## MgBeSe2 in I-42d, (110) surface, 4.0 Å film
MS1 results
calculated smallest direct gap: 4.108 eV

## CdO in Fm-3m
r2SCAN results
V/N: 13.2 Å³ per atom
experimental value: volume 12.94 Å³/atom (diffraction)

## trigonal CdZn<sub>5</sub>S<sub>4</sub>Te<sub>2</sub> in No. 156, V<sub>Zn</sub> (q = 0) (site 5 of 5), 36-atom supercell, elemental reference states
PBEsol results
formation energy E<sub>f</sub>: 3.37 eV

## RuPt2Ni2Al5 in P4mm, (110) surface, 8.5 Å film
HSE06 results
work function: 4.87 eV

## orthorhombic LaPtSi<sub>2</sub> in No. 63
HSE06 results
B<sub>0</sub>: 128 GPa

## monoclinic Nb<sub>3</sub>W<sub>4</sub>Mo<sub>4</sub>(100) slab in No. 12, film 14.3 angstroms in thickness
HSE06 results
density of states within about 0.2 eV of the Fermi energy: 0.437 states/eV per atom

## triclinic Hf<sub>4</sub>CN<sub>2</sub> in No. 1
PET-OMAD-S (machine-learned potential) results
formation enthalpy: -1.41 eV atom⁻¹

## monoclinic GdO<sub>2</sub> in No. 12
PBEsol+SOC results
remark: doubtful
largest on-site spin moment: 6.734 μ_B
largest orbital moment magnitude on any atom: 0.017 μ_B

## HfZr4C5 in C2/m, neutral C vacancy (site 3 of 3), 30-atom cell, from the pure elements
BEEF-vdW results
remark: doubtful: it includes the strain energy of another functional's geometry
formation energy E<sub>f</sub>: 1.01 eV

## trigonal TiSi<sub>2</sub> in No. 153, Zn<sub>Si</sub>, sublattice concentration 1/18
SevenNet-l3i5 (machine-learned potential) results
substitutional energy: 0.82 eV

## In3GaPSb3 in R3m, Te substituting for P, 1 in 4
r2SCAN results
density of states within about 0.4 eV of the Fermi energy: 0.132 states/eV per atom

## tetragonal Nb<sub>2</sub>VSi<sub>2</sub> in No. 127
HISS results
density of states within about 0.2 eV of the Fermi energy: 0.386 states/eV per atom